Computed values

niobium monoxide in Pm-3m, at 7.5 GPa by r2SCAN meta-GGA → V/N 12.2 Å³/atom; vs experiment: NbO (Pm-3m) at ambient pressure: volume = 12.44 Å³/atom (diffraction)
ordered Sr₂AuAs₀.₅P₀.₅ in P2/m by HSE06 hybrid DFT → V/N 32.8 Å³/atom
TiWC₂ (titanium tungsten carbide) in R3m by HSE03 → V/N 10.2 Å³/atom
CdTi₅ intermetallic in P-6m2, at 10 GPa by optB88-vdW → V/N 16.3 Å³/atom
WTiSi₂ (tungsten titanium silicide) in P4mm by LAK → V/N 14.6 Å³/atom
Cu₅InF₈ (copper indium fluoride) in I-4 by r2SCAN meta-GGA → V/N 12.3 Å³/atom
GeBi₂SeTe₃ in R3m by DFT-LDA → V/N 29.4 Å³/atom
Ag₂CaSnCl₆ (silver calcium tin chloride) in R3 by r2SCAN meta-GGA → V/N 26.6 Å³/atom
Na₅BiF₈ (sodium bismuth fluoride) in C2/m by SevenNet-0 (machine-learned potential) → V/N 16.4 Å³/atom
TaAu₃Zn₂ intermetallic in P4/mmm by r2SCAN meta-GGA → V/N 16.2 Å³/atom
ditungsten trinitride in P6₃/mmc by vdW-DF-cx → V/N 11.2 Å³/atom
PtB₃ (platinum boride) in P-6m2 by r2SCAN+SOC → V/N 8.9 Å³/atom
La₃Y₃Au₄Zn₂ intermetallic in I4/mmm by MACE-MPA-0 (machine-learned potential) → V/N 25.2 Å³/atom
PdGeTe in Pmn2₁ by DFT (PBEsol) → V/N 21.3 Å³/atom
Ti₃AuN (titanium gold nitride) in Pm-3m, +2% biaxial strain in the (001) plane by r2SCAN meta-GGA → V/N 14.3 Å³/atom
TiMo₂Nb₃C₃ (titanium molybdenum niobium carbide) in R3 by HSE12 → V/N 13.0 Å³/atom